intermetallic Sc6Ni2Ru3 in #71; LDA; calculated band gap: 0.00 eV
MgHf3N4 in I4/mmm, +2.25% uniaxial strain along [001]; r2SCAN; calculated band gap: 0.00 eV
In2NBi in #129, lattice fixed to that of La2NBi; PBEsol+SOC; calculated band gap: 0.00 eV
In2Ga5PSb6 in R3m, +3.6% uniaxial strain along [0001]; PBEsol; calculated band gap: 0.00 eV
W3VSe8 (tungsten vanadium selenide) in #187, biaxial ε_∥ = +1.6%, (10-10) plane; MS0 (remark: doubtful: so small a gap may close between the k-points); calculated band gap: 0.07 eV
A-type Y2O3 in P-3m1, -1% uniaxial strain along [11-20]; B3PW91; calculated band gap: 6.08 eV [measured: unstrained Y2O3 (Ia-3): band gap 5.5 eV]
Hg4SnSe2Te3 in #160; HSEsol; calculated band gap: 0.00 eV
AuGaSSe in #156, lattice fixed to that of InGaSSe; HSE06+D3(BJ); calculated band gap: 0.00 eV
C7H4BrNO in #4, at p = 4 GPa; evGW0@r2SCAN; calculated band gap: 4.80 eV
TiSn3O8 (titanium tin oxide) in #71, +2% (001) biaxial strain, out-of-plane dimension fixed; PBEsol; calculated band gap: 1.48 eV
intermetallic HfTa in #221, -2.25% (001) biaxial strain, out-of-plane dimension fixed; HSEsol; calculated band gap: 0.00 eV
NaBiS2 (sodium bismuth disulfide) in #141, +1% strain along [110], no Poisson relaxation; HSE06@PBE; calculated band gap: 1.20 eV [measured: NaBiS2 (alloy, Fm-3m): band gap 1.4 eV (nanostructure, optical absorption)]
intermetallic Cu2Ga2Sn in #164, lattice fixed to that of Rh2Ga2Sn; HSE06; calculated band gap: 0.00 eV
Rb2CaPbBr6 (rubidium calcium lead bromide) in #225, lattice fixed to that of Cs2CaPbBr6; TASK; calculated band gap: 5.36 eV
Si4AsN3O2 in #9, P1-type order, 31% pairs of dissimilar atoms; GW (G₀W₀@HSE06); calculated band gap: 5.14 eV
Ga4Al3P2As5 in #44; PBE0; calculated band gap: 2.68 eV
intermetallic PdAl3Bi3 in #107; OFR2; calculated band gap: 0.00 eV
intermetallic Pt3Cu5 in #99, lattice fixed to that of Ni3Cu5; MS-PBEl; calculated band gap: 0.00 eV
RbLiMoO4 (lithium rubidium molybdate) in #173; HSE06; calculated band gap: 6.22 eV
ZnSb2O6 in C2/m, at 10 GPa; HSE06; calculated band gap: 2.69 eV [measured: ZnSb2O6 (P42/mnm) at ambient pressure: band gap 3.35 eV (powder, UV-vis diffuse reflectance)]
Ta4AuC2P in #187; optB88-vdW; calculated band gap: 0.00 eV
CH4P2O in #113, at p = 3 GPa; HISS; calculated band gap: 2.53 eV
La2NiSb (lanthanum nickel antimonide) in #62, +2% strain along [001], no Poisson relaxation; PBEsol; calculated band gap: 0.00 eV
CuC2N3 (copper(I) dicyanamide) in #63, under uniaxial strain of +2% in the [001] direction; HSE06+D3; calculated band gap: 3.80 eV
La3Y2LuO9 in P3m1, -1.5% biaxial strain in the (10-10) plane; HSE12s; calculated band gap: 5.11 eV
intermetallic ZrPdSn in #62; PBEsol; calculated band gap: 0.00 eV
orthorhombic zinc germanium dinitride in #33; PBEsol; calculated band gap: 1.84 eV [measured: band gap 3.4 eV (direct)]
Ni2AgCu6Sn3 in Imm2, at 5 GPa; PBEsol; calculated band gap: 0.00 eV
Ba2SrScO6 (barium strontium scandium oxide) in #225, at p = 6 GPa; r2SCAN; calculated band gap: 0.00 eV
intermetallic NbCo2 in #194, biaxial ε_∥ = -1.6%, (0001) plane; HISS; calculated band gap: 0.00 eV [measured: unstrained NbCo2 (MgCu2 type, Fd-3m): band gap 0 eV (a metal, no gap)]
C4H5BrClN3 in #2; rev-vdW-DF2; calculated band gap: 2.26 eV
intermetallic MoPd4Ag in #47, biaxial ε_∥ = +2.4%, (010) plane; PBEsol; calculated band gap: 0.00 eV